Computed values

- TaMoCN [P3m1, trigonal], +1.2% shear strain between [0001] and [1-100]: PBE near-Fermi-level density of states (DOS, window half-width ≈ 0.2 eV) 0.278 states/eV per atom, average band velocity magnitude at E_F 3.537 10⁵ m/s, E(ε) − E(0) 1.202 meV per atom, shear stress 2.986 GPa
- 2H-silicon carbide [P6₃mc, hexagonal]: optB86b-vdW energy per atom referenced to the Cm structure -274.4 meV per atom
- M'-type gadolinium tantalate: PBEsol V/N 12.5 Å3/atom; vs observed: volume = 12.61 Å³/atom (diffraction)
- zirconium titanate [P4̄m2, tetragonal]: r2SCAN theoretical VBM–CBM gap 2.81 eV; vs observed: ZrTiO4 (alloy, Pbcn): band gap = 3.65 eV (diffuse reflectance at room temperature)
- TaC [Fm-3m], on the lattice of VC: PBE near-Fermi-level density of states (DOS, window half-width ≈ 0.2 eV) 0.253 states/eV per atom, average band velocity magnitude at E_F 11.13 10⁵ m/s
- germanium monosulfide, sheet, -1.2% biaxial strain in its plane: PBEsol electron affinity (EA) 3.30 eV
- KBiHf2S6 [P4/mmm]: LAK theoretical VBM–CBM gap 0.66 eV
- WMo₃Ir₂Pt₂ [Pmm2, orthorhombic]: PET-OMAD-S (machine-learned potential) lowest zone-center optical phonon frequency (negative if imaginary) 100.8 cm-1
- beta-germanium nitride, started as P63/m: MACE-MPA-0 (machine-learned potential) V/N 12.7 Å3/atom
- Pb₂CGe [R3m, rhombohedral]: PET-OMAD-S (machine-learned potential) G_Hill 18.30 GPa, VRH Young's modulus 48.99 GPa, single-crystal elastic constant C11 70.65 GPa, single-crystal elastic constant C12 37.01 GPa, single-crystal elastic constant C13 38.30 GPa, single-crystal elastic constant C33 90.01 GPa
- BeCd3S2Se2 [P3m1]: PET-OMAD-S (machine-learned potential) G_Hill 18.09 GPa, VRH Young's modulus 49.24 GPa, single-crystal elastic constant C11 76.80 GPa, single-crystal elastic constant C12 45.62 GPa, single-crystal elastic constant C13 44.66 GPa, single-crystal elastic constant C33 118.8 GPa
- BaGeCO [P3m1, trigonal], on the lattice of PbGeCO: r2SCAN near-Fermi-level density of states (DOS, window half-width ≈ 0.2 eV) 0.988 states/eV per atom, average band velocity magnitude at E_F 2.233 10⁵ m/s
- CaInAlO₄ [R3m, rhombohedral]: MACE-MPA-0 (machine-learned potential) ΔE_f -2.53 eV/atom
- Mg₃CTe [Pm3̄m, cubic], -1.2% biaxial strain in the (001) plane: PBEsol V/N 17.5 Å3/atom
- C49-titanium disilicide, +2% uniaxial strain along [010]: PBE length of lattice vector a 3.533 Å, cell length b 13.83 Å, c 3.570 Å, ρ_calc 3.963 g/cm3, mean nearest-neighbour distance 2.501 Å, distance from titanium to the closest atom in its first coordination shell 2.591 Å; vs observed: TiSi2 (Cmcm): a = 3.55, b = 13.49, c = 3.55 Å (film, X-ray diffraction, on the paper's own axes); unstrained TiSi2 (C49, Cmcm): density = 3.9 g/cm³
- InGaAs₂ [P3m1, trigonal], +1.5% biaxial strain in the (11-20) plane: PET-MAD-S 1.6 (machine-learned potential) E(ε) − E(0) 4.293 meV per atom, mean biaxial stress (tension positive) 1.762 GPa
- WIrO6 [P4/mmm], +2.4% uniaxial strain along [001]: PBEsol near-Fermi-level density of states (DOS, window half-width ≈ 0.2 eV) 0.411 states/eV per atom, E(ε) − E(0) 12.89 meV per atom, σ (uniaxial, tension positive) 12.53 GPa
- Cu₃PBi [Pmm2, orthorhombic]: PBE near-Fermi-level density of states (DOS, window half-width ≈ 0.2 eV) 0.372 states/eV per atom
- SnGe3 [R3m], -1% uniaxial strain along [11-20]: r2SCAN length of lattice vector a 4.178 Å, c 20.53 Å, ρ_calc 5.439 g/cm3, mean nearest-neighbour distance 2.505 Å, distance from germanium to the closest atom in its first coordination shell 2.455 Å, longest Ge–neighbour distance in the first coordination sphere 2.652 Å
- Pt₃Sb [I4/mmm, tetragonal], +2.25% shear strain between [100] and [001]: PBEsol (remark: doubtful) near-Fermi-level density of states (DOS, window half-width ≈ 0.2 eV) 0.180 states/eV per atom
- YCuZn [Imm2, orthorhombic]: PET-OMat-S (machine-learned potential) (remark: without LO-TO splitting) maximum zone-center phonon frequency (no LO-TO splitting) 194 cm-1
- Sr₂TiPbO₆ [P4/mmm, tetragonal]: SevenNet-0 (machine-learned potential) G_Hill 74.96 GPa, VRH Young's modulus 188.7 GPa, single-crystal elastic constant C11 249.0 GPa, single-crystal elastic constant C12 67.98 GPa, single-crystal elastic constant C13 70.29 GPa, single-crystal elastic constant C33 257.1 GPa
- VMoSe₄ [P6̄m2, hexagonal]: LDA magnetic moment per atom 0.10 μB/atom
- In₅P₃As₂ [Cm, monoclinic], -1% uniaxial strain along [001]: r2SCAN V/N 26.7 Å3/atom
- cesium silver antimony chloride double perovskite [Fm3̄m, cubic], -1% biaxial strain in the (110) plane: PBEsol (remark: without LO-TO splitting) maximum zone-center phonon frequency (no LO-TO splitting) 274 cm-1; vs observed: unstrained Cs2AgSbCl6 (Fm-3m): highest zone-centre phonon = 288 cm⁻¹ (powder, Raman)
- GeSi₂O₆ [C2, monoclinic]: mBJ (remark: doubtful) hole effective mass (harmonic mean over directions) 3.972 m₀
- AlHg [P-6m2]: PBEsol V/N 20.1 Å3/atom
- MnFeNi₂ [Imm2, orthorhombic]: MEAM (force field) bulk elastic modulus 167 GPa
- CdZnO₂ [P3m1, trigonal], -2.4% biaxial strain in the (0001) plane: PET-OMAD-S (machine-learned potential) V/N 13.5 Å3/atom
- HfZrTiN3 [C2/m]: MACE-MPA-0 (machine-learned potential) ΔE_f -1.75 eV/atom
- SnSiO4 [Pnc2]: PBEsol electron band mass 0.27 m₀
- Ca₂TiFeO₆ [P4/mmm, tetragonal]: WC magnetic moment per atom 0.33 μB/atom